Computed values

LAK gives BaAuGe3 [I4mm] a density of states N(E) averaged over approximately E_F ± 0.2 eV of 0.225 states/eV per atom. PBEsol predicts that Ti5Ru6 [Immm] (biaxially strained by -1% in the (100) plane) has a density of states N(E) averaged over approximately E_F ± 0.4 eV of 0.695 states/eV per atom, an E(ε) − E(0) of 3.450 meV per atom and a direction-averaged in-plane stress σ_ip (positive for tension) of -3.396 GPa. r2SCAN predicts that Pb3O4 [Pbam] has a harmonic average of the effective mass of holes over crystal directions of 0.542 m0. MACE-MPA-0 (machine-learned potential) predicts that BAl6P6Sb [R3m] has a formation energy from the elements of -0.35 eV per atom. rev-vdW-DF2 gives ordered Ti0.8Zr0.2Se2 [P-3m1] a density of states N(E) averaged over approximately E_F ± 0.4 eV of 0.380 states/eV per atom. AM05 gives Co2PtNi3 [P3m1] (biaxially strained by -1.2% in the (0001) plane) a density of states N(E) averaged over approximately E_F ± 0.2 eV of 1.212 states/eV per atom, a spin polarization near the Fermi level of -71.77 % and a largest atomic spin magnetic moment of 1.735 μB. r2SCAN gives Mn4Ni5 [I4/mmm] (+3% biaxial strain in the (001) plane) (remark: not the ground state; doubtful) a mean atomic volume of 12.5 Å³/atom. Experiment gives unstrained NaNbS2 (P63/mmc) a volume of 17.81 Å³/atom (diffraction). PBEsol gives NaNbS2 [P-6m2] (biaxially strained by -2% in the (0001) plane) a mean atomic volume of 17.1 Å³/atom. PBEsol+DMFT gives ordered MnGe0.5Sn0.5 [P4/mmm] (in the Mn2GeAl lattice) a largest lasting magnetic moment of any d shell in the paramagnetic regime of 0.695 μB, a largest instantaneous d-shell moment m_inst of 1.996 μB and a m*/m_band of 1.758. SevenNet-0 (machine-learned potential) predicts that Ce2RhCuGe4 [Amm2] has a formation energy from the elements of -0.71 eV per atom. PET-OMAD-S (machine-learned potential) predicts that ordered In0.6Al0.4As0.4Sb0.6 [Cm] has a mean atomic volume of 29.6 Å³/atom. HSE06 predicts that BeMg4Se5 [I-4] has a calculated VBM–CBM gap of 3.76 eV. HISS gives ordered Sc4Pt2CuZn0.5Cd0.5 [P2/m] (biaxially strained by -0.8% in the (001) plane) a calculated VBM–CBM gap of 0.00 eV. PBEsol+D3(BJ)-ATM predicts that SrGeH6 [Fm-3m] has a mean atomic volume of 15.8 Å³/atom. PBEsol predicts that Ir2NiCu2Al5 [Cm] (biaxially strained by +3% in the (010) plane) has a density of states N(E) averaged over approximately E_F ± 0.2 eV of 0.420 states/eV per atom, an E(ε) − E(0) of 20.59 meV per atom and a direction-averaged in-plane stress σ_ip (positive for tension) of 7.256 GPa. Experiment gives PdSe2 (Pbca) a volume of 21.20 Å³/atom (diffraction). MACE-MPA-0 (machine-learned potential) gives 1T-PdSe2 [P-3m1] a mean atomic volume of 20.4 Å³/atom. Measurements on unstrained NbIr (phase not stated) find a band gap of 0 eV (a metal, no gap). PBEsol gives L10 NbIr (-1% [001] uniaxial strain) a calculated VBM–CBM gap of 0.00 eV. SevenNet-l3i5 (machine-learned potential) predicts that ordered Zr4CuAs0.5P0.5 [P4/m] (under 5 GPa pressure) has a mean atomic volume of 18.6 Å³/atom. r2SCAN predicts that BAl4As4Sb [I-4m2] has a mean atomic volume of 22.2 Å³/atom. HSE06+D3(BJ) predicts that Ge3SSe5 [P31m] (in the Pt3SSe5 lattice) has a calculated VBM–CBM gap of 0.00 eV. PET-MAD-S 1.6 (machine-learned potential) gives Ta2GaC MAX phase (biaxially strained by -1% in the (0001) plane) an E(ε) − E(0) of 2.454 meV per atom and a direction-averaged in-plane stress σ_ip (positive for tension) of -2.857 GPa. WC predicts that ordered K0.25Rb0.75LiTe [I4mm] (biaxially strained by -1.5% in the (001) plane) has a mean atomic volume of 30.7 Å³/atom. HSE06 predicts that SrRu2S6 [P-31m] has an energy at which optical absorption first reaches 10 per micrometre of 1.364 eV, a reflectance at 589 nm of 35.50 %, a real part of the complex refractive index at 589 nm of 3.618, an extinction coefficient at 589 nm of 1.054, a real part of the complex refractive index at 193 nm of 1.977 and an extinction coefficient at 193 nm of 1.656. r2SCAN predicts that WNi7 [P-6m2] has a lattice parameter along the a axis of 5.013 Å, a lattice parameter c of 4.067 Å, a calculated density of 11.16 g/cm³ and a nearest-neighbor distance averaged over all atoms of 2.480 Å. PBEsol predicts that Rh2CuNiAl2 [Cmmm] has a formation energy from the elements of -0.24 eV per atom. r2SCAN gives InGa2B2Bi5 [R3m] (biaxially strained by +1.2% in the (0001) plane) a mean atomic volume of 29.2 Å³/atom. PBEsol+D3(BJ) predicts that As2O2Se [I4/mmm] has a density of states N(E) averaged over approximately E_F ± 0.2 eV of 0.066 states/eV per atom. r2SCAN predicts that Ti3MoB4 [R-3m] (in the Ti3CrB4 lattice) has a density of states N(E) averaged over approximately E_F ± 0.2 eV of 0.359 states/eV per atom. BEEF-vdW gives Y2Ni3TlGe4 [P-4m2] a density of states N(E) averaged over approximately E_F ± 0.2 eV of 0.357 states/eV per atom. r2SCAN gives VFe2C [Pna2_1] (remark: doubtful) a density of states N(E) averaged over approximately E_F ± 0.4 eV of 0.609 states/eV per atom, a spin polarization near the Fermi level of -34.85 % and a largest atomic spin magnetic moment of 2.345 μB. PBEsol+DMFT predicts that V2S5 [P21/m] (-0.5% uniaxial strain along [010]) has a largest lasting magnetic moment of any d shell in the paramagnetic regime of 0.067 μB, a largest instantaneous d-shell moment m_inst of 1.752 μB and a m*/m_band of 1.160. LDA gives La2MnAlO6 [P4/mmm] a magnetic moment per atom of 0.40 μB per atom.